Calculated properties

When ZnSiAs2 (I-42d) is measured, the band gap is 1.7 eV. When chalcopyrite zinc silicon diarsenide (space group I$\bar{4}$2d, #122) is calculated with HSE06@PBE, the calculated band-gap energy is 1.7 eV. In experiments on Si3N4 (c (cubic), Fd-3m), the band gap is 4.8 eV. We ran GGA-PBE on beta-Si3N4 (space group P63/m) and found that its calculated smallest direct gap is 4.474 eV. When an ultrathin sheet of indium(II) telluride is calculated with HSE06@PBE, the ionization potential (IP) is 5.8 eV. When SbMoN (space group P4/nmm) is calculated with r²SCAN, the calculated band-gap energy is 0.0 eV. When Hf$_{3}$Ti$_{2}$MoN$_{6}$ (space group Pm, #6) is calculated with GGA-PBEsol, the volume is 10 Å^3/atom. When Sn$_{3}$Si$_{5}$ (space group C2/c, #15) (-2.4% uniaxial strain along [100]) is calculated with GFN1-xTB (tight binding), the volume is 25 Å^3/atom. When GeSiO$_{4}$ (space group I$\bar{4}$, #82) (+2% uniaxial strain along [001]) is calculated with HSE06@PBE, the calculated band-gap energy is 6.7 eV. Experiment gives unstrained BaFCl (tetragonal, P4/nmm) a density of 4.51 g/cm³ (291 K). Experiment gives unstrained BaFCl (E01 type, P4/nmm) a = 4.38, c = 7.23 Å (X-ray diffraction). We ran GGA-PBE on matlockite-type BaFCl (+0.8% biaxial strain in the (001) plane) and found that its lattice constant a is 4.462 Å, its c is 7.255 Å, its density is 4.409 g/cm³, its nearest-neighbor distance averaged over all atoms is 2.858 Å, its minimum first-shell distance around Ba is 2.676 Å and its longest Ba–X distance (X = first-shell neighbor) is 2.676 Å.